Computed values

Crystal, Symmetry, System, Functional, Computed energy band gap [eV], observed
rhombohedral GeSi3, R3m, "+1.5% equibiaxial strain in (0001), other strain components zero", LDA, 0.46, -
monoclinic ZrGeSiO6, P2, -, LDA, 4.22, -
Ru2Cl5Br, Amm2, +3% biaxial strain in the (001) plane, r²SCAN+rVV10, 0.00, -
monoclinic Ta2ScYO8, P2, "+1.5% equibiaxial strain in (001), other strain components zero", GW (G0W0@PBE), 5.88, -
orthorhombic tridymite (SiO2), C222_1, -, PBE+D3(BJ), 5.65, "SiO2 (quartz, P3121): band gap 9.0 eV (approximate)"
orthorhombic TiCaO3, -, "+2% equibiaxial strain in (001), other strain components zero", revPBE, 2.27, unstrained TiCaO3 (Pnma): band gap 3.62 eV
rhombohedral NbTaLi2O6, R3, uniaxially strained by +1.6% along [1-100], GGA-PBEsol, 3.41, -
cubic Ru3Si, Fm-3m, -, vdW-DF2, 0.00, -
ZnSiN2, R3m, -, GGA-PBE, 0.74, -
CaBe2As2, P-3m1, +1% uniaxial strain along [0001], HSE06@PBE, 1.39, -
monoclinic Al8YK, C2/m, -, r²SCAN, 0.00, -
Pb2SnTiO6, Amm2, -, GGA-PBE, 1.98, -
tetragonal CdKF3, P4/mmm, using the KCoF3 cell parameters, GGA-PBEsol, 2.75, -
monoclinic AlGa2ScO6, Cm, -, LDA, 3.22, -
hexagonal-diamond Ge, -, -, HSE, 0.28, -
monoclinic AlGa3O6, Cm, -, r²SCAN+D3(BJ), 3.13, "Al0.5Ga1.5O3 (alloy, monoclinic beta, C2/m): band gap 5.15 eV (film, XPS energy loss onset)"